First-principles data

DFT (PBEsol) predicts that Al2NP (R3m) (same cell size and shape as Ga2NP) has a mean distance to the nearest neighbour of 2.048 Å and a mean distance from the Al site to its first shell of neighbours of 2.111 Å.

DFT-LDA gives ordered Si0.5Ge0.125Sn0.375 (Cm) (+2.4% biaxial strain in (001), no Poisson relaxation) a calculated band gap of 0.00 eV.

In experiments on CaRuO3 (Pnma), the volume is 11.29 Å³/atom (diffraction). DFT (PBE) predicts that cubic calcium ruthenium trioxide (Pm-3m) has a volume of 12.0 Å³/atom.

r2SCAN meta-GGA predicts that germanium monosulfide (R3m) (+0.75% equibiaxial strain in (0001)) (remark: doubtful: it relaxed to a cell whose proportions differ from the given one's by over 8%) has an energy relative to the unstrained cell of 0.483 meV/atom and a mean in-plane stress, positive in tension of 0.515 GPa.

Measurements on Mn2Zr (P63/mmc) find a formation enthalpy of -74.1 kJ/mol (powder, high-temperature direct synthesis calorimetry). DFT (PBE) predicts that Mn2Zr Laves phase (remark: doubtful: it includes the strain energy of another functional's geometry) has an energy of formation of -0.21 eV/atom.

DFT (PBE) gives Pb2HfSnO6 (P4/mmm) (on the lattice of Pb2TiSnO6) a hole mass (harmonic mean over directions) of 0.451 m_e.

vdW-DF gives ordered W0.25Mo0.75O3 (Pm) an energy of formation of -2.16 eV/atom.

DFT (PBE) gives ordered In0.25Ga0.25Al0.5N (P3m1) (+3% axial strain in the [0001] direction) (remark: doubtful) a static permittivity of 11.1.